In experiments on BaMoO4 (I41/a), the volume is 16.67 Å³/atom (298 K, diffraction). When scheelite-type BaMoO4 (I41/a) is calculated with r2SCAN+U, the cell volume per atom is 16.8 Å³ per atom.
We ran RPBE on the (101) facet of EuRhIn (Pnma) and found that its DFT (RPBE) adsorption energy for N* is 0.28 eV.
In the lab, ZrB2 (P6/mmm) shows a formation enthalpy of -1.13 eV/atom (hexagonal). We ran DFT (LDA) on AlB2-type ZrB2 (P6/mmm) and found that its ΔE$_f$ is -1.08 eV per atom.
When Al$_7$TiW$_{12}$O$_{48}$ (P1) is calculated with DFT-r2SCAN, the ΔE$_f$ is -2.59 eV per atom.
When Cd$_4$Te$_3$Se (I$\bar{4}$2m) is calculated with r2SCAN+rVV10, the modulus of rigidity (G) is 14 GPa and the E-modulus is 37 GPa.
When TiW$_7$Si$_{16}$O$_{48}$ (C2) is calculated with r2SCAN+U (remark: the magnetic order is undecided), the largest site-resolved magnetic moment is 0.92 μ_B, the magnetization is 0.18 T and the energy change from FM to the most stable non-FM ordering is 0.0 meV per magnetic atom.
We ran DFT-r2SCAN on monocalcium aluminate (Cmcm) and found that its magnetic moment per atom is 0.00 μB/atom.
We ran DFT-r2SCAN on the (10$\bar{1}$7) facet of Ta$_2$Cr$_2$C$_3$ (R$\bar{3}$m) (remark: on (10−17), O next to Ta, H to C and Ta) and found that its energy barrier for H$_2$O dissociation from the molecularly adsorbed state (r²SCAN) is 0.57 eV and its H$_2$O dissociation TS energy (r2SCAN) is -0.191 eV.
We ran DFT-r2SCAN on ErZnGe (P6$_3$/mmc) and found that its ΔE$_f$ is -0.75 eV per atom.
We ran DFT-r2SCAN on the (102) facet of MgPd$_2$Sn$_2$ (Pmmn) and found that its E$_{vac}$ − E$_F$ is 4.07 eV.
We ran DFT-r2SCAN on GaSiO$_3$ (C2/c) and found that its mass density is 4.33 g cm⁻³, its energy above the convex hull of competing phases is 199 meV/atom and its E$_{coh}$ is 5.53 eV per atom.
When K$_2$Ge$_2$Si$_2$O$_7$ (P$\bar{3}$m1) is calculated with DFT-r2SCAN, the magnetic moment per atom is 0.00 μB/atom.
We ran r2SCAN+rVV10 on the (0001) facet of Zr$_3$O (R$\bar{3}$c) and found that its surface energy σ is 2.17 J/m2.
When Ti$_{10}$Ge$_3$As$_3$ (P$\bar{6}$2m) is calculated with DFT (LDA), the ΔE$_f$ is -0.88 eV per atom.
When the (111) facet of Zr$_7$Pt$_{10}$ (Cmce) is calculated with DFT-r2SCAN, the surface energy σ is 1.97 J/m2.
We ran DFT-r2SCAN on Fe$_3$Co$_4$Ge (Im$\bar{3}$m) and found that its ΔE$_f$ is -0.20 eV per atom.
We ran DFT-r2SCAN on gadolinium tantalate (I4$_1$/a) and found that its ΔE$_f$ is -3.50 eV per atom.
When YHfB4 (Pmmm) is calculated with DFT-r2SCAN, the ΔE$_f$ is -0.82 eV per atom.
We ran DFT-r2SCAN on CaHfN$_2$ (R$\bar{3}$m) and found that its ΔE$_f$ is -1.82 eV per atom.
We ran DFT-r2SCAN on the (201) facet of IrAl$_2$ (Pnma) and found that its surface energy σ is 1.82 J/m2.
We ran r2SCAN+rVV10 on a neutral Te vacancy defect ($\mathrm{Vac_{Te}}$) in NaSbTe$_2$ (R$\bar{3}$m) and found that its total magnetic moment change ΔM upon vacancy formation is 0.00 μ_B.
We ran DFT-r2SCAN on the (201) surface of epsilon-FeSi (P213) (no spin) and found that its surface energy σ is 2.73 J/m2.
When Bi$_8$IrSi$_7$O$_{28}$ (P1) is calculated with DFT-HSE06, the calculated electronic band gap is 2.26 eV.
When anglesite (lead sulfate) is calculated with HSE06 with spin-orbit coupling where it matters, at 300 K, the density of states effective mass for electrons m$_{de}$ with the HSE06 hybrid functional is 2.29 m₀.
When the (211) surface of cubic BaZrO3 (Pm-3m) is calculated with r2SCAN+rVV10, the surface energy σ is 1.64 J/m2.
When La$_2$MnN$_3$ (P1) is calculated with DFT-r2SCAN, the bulk modulus K is 126 GPa.
When AuBe$_2$ (Fd$\bar{3}$m) is calculated with r2SCAN+rVV10, the equilibrium crystal shape (ECS) elongation is 1, the Wulff shape flatness is 1, the Wulff-shape surface energy Σγ_hkl A$_{hkl}$/ΣA_hkl is 1.92 J/m2, the E$_{form}$ (5 nm NP) is 0.043 eV per atom and the degree of sphericity of the equilibrium crystal habit is 0.99.
When AlZr$_3$N$_2$ (P6$_3$/mmc) is calculated with r2SCAN, from the Fermi surface, the mean plasma energy ħω_p is 2.71 eV.
We ran r2SCAN+U on Ni2SiO4 (Fd-3m) and found that its magnetization allowing for noncollinear spins is 0.00 T and its stabilisation of the most favourable collinear or non-collinear magnetic structure with respect to FM is 3 meV per magnetic atom.
When Al$_7$Ge$_8$SbO$_{28}$ (P1) is calculated with DFT-HSE06, the ΔE$_f$ is -2.22 eV per atom.
We ran DFT-r2SCAN on VSbO4 (I41md) and found that its cell volume per atom is 11.0 Å³ per atom.
We ran DFT-r2SCAN on cerium disilicide (I4$_1$/amd) and found that its cell volume per atom is 20.3 Å³ per atom.